beta-Sn, +1% biaxial strain parallel to (110) | GFN1-xTB (tight binding) | volume 22.5 Å³ per atom [observed: unstrained Sn (I41/amd): volume 27.06 Å³/atom (298 K, diffraction)]
TiVGe2Si2 [F222], with the lattice vectors of HfTiGe2Si2 | DFT-PBEsol | theoretical band gap 0.00 eV